DFT results

Calculations on baddeleyite-type TiO2 in P21/c with GGA-PBEsol yield an ε(0) of 27.5. Measurements on TiO2 (rutile, P42/mnm) find a static permittivity of 173 (single crystal, along the principal crystal axis).
With GGA-PBEsol, we obtain for HfZrGeN in #160 (uniaxial [0001] strain of -3%) a strain averaged over the two transverse directions of 1.192 %.
With GGA-PBE, we obtain for PbSi₅ in #156 a formation energy per atom of 0.25 eV per atom.
Calculations on CsNSe in #38 with r²SCAN yield a mean atomic volume of 28.3 Å^3/atom.
Calculations on Bi₂Fe₂Rb in #139 (non-spin-polarized) with PW91 yield a density of states N(E) averaged over approximately EF ± 0.4 eV of 1.296 states/eV per atom.
With GGA-PBEsol, we obtain for CuAgPd₂ in #225 (remark: without LO-TO splitting) a highest phonon wavenumber at q = 0 (without LO–TO splitting) of 206 cm-1.
With HSE06@PBE, we obtain for β-cristobalite silica in #227 a theoretical minimum direct band gap of 7.218 eV. In experiments on SiO2 (P42/mnm), the optical gap is 8.75 eV (single crystal, 290 K, optical absorption threshold).
With Stillinger-Weber (force field), we obtain for Cd3Zn3S4Se2 in P3m1 (-2% biaxial strain in the (0001) plane) an E_strain of 8.167 meV per atom and a ⟨σ∥⟩ (tension positive) of -2.860 GPa.
With GGA-PBE, we obtain for PbGeSiN4 in Pm an average electron effective mass of 0.25 m_0.
With r²SCAN, we obtain for CdZnHf4O10 in Amm2 a density of 7.935 g/cc, a mean nearest-neighbor separation of 2.020 Å, a length of lattice vector a of 10.72 Å, a unit-cell parameter b of 3.938 Å, a cell length c of 10.42 Å and a mean Hf-site bond distance (CN = 6) of 2.087 Å.
With r²SCAN, we obtain for arsenopyrite-type cobalt diantimonide (uniaxial [100] strain of +2.4%) a mean atomic volume of 20.3 Å^3/atom.
With MACE-MPA-0 (machine-learned potential), we obtain for NbTi3O8 in Cmmm a lowest ω_opt(Γ) (< 0 if imaginary) of -41.22 cm-1.
Calculations on Zn₂Ti in #194 with revPBE yield a total magnetic moment per atom of 0.42 Bohr magnetons per atom.
Calculations on 2H-SnS2 in P-3m1 with LDA yield a mean atomic volume of 21.7 Å^3/atom.
Calculations on ordered AlP₀.₅As₀.₅ in #8 (+1.6% equibiaxial strain in (001), other strain components zero) with PET-OMat-S (machine-learned potential) yield an E_strain of 6.391 meV per atom and a ⟨σ∥⟩ (tension positive) of 2.780 GPa.
With PBE0@PBE, we obtain for a freestanding sheet of ordered Hf₀.₅Zr₀.₅S₂ (ΔL/L0 = +3% along the in-plane direction orthogonal to a shortest lattice vector, other dimensions clamped) a theoretical energy band gap of 2.96 eV.
With GGA-PBE, we obtain for RuCoPtSi6 in Imm2 a mean atomic volume of 14.7 Å^3/atom.
With SevenNet-0 (machine-learned potential), we obtain for Cu₅Ni₃ in #10 (remark: without LO-TO splitting) a highest phonon wavenumber at q = 0 (without LO–TO splitting) of 257 cm-1.
With GGA-PBEsol, we obtain for PtFe₃ in #115 a formation energy per atom of -0.03 eV per atom.
With HSE06@PBE, we obtain for In2Ga2AlAs5 in Cm (+0.5% uniaxial strain along [001]) a theoretical energy band gap of 0.86 eV.
With LAK, we obtain for Hf₂MgO₅ in #63 an average electron effective mass of 0.50 m_0.
Calculations on ordered Sc₀.₆In₀.₄N in #139 with GGA-PBE yield a G_VRH of 119.3 GPa, a Young's modulus (Voigt–Reuss–Hill average) of 293.4 GPa, a C11 of 363.5 GPa, a C12 of 66.53 GPa and a C13 of 119.6 GPa.
Calculations on Sn₃Zn₂MgO₆ in #99 with vdW-DF-cx (remark: doubtful: it includes the strain energy of another functional's geometry) yield a formation energy per atom of -1.55 eV per atom.
With MEAM (force field), we obtain for hcp copper in #194 an energy relative to bcc of -73.94 meV per atom.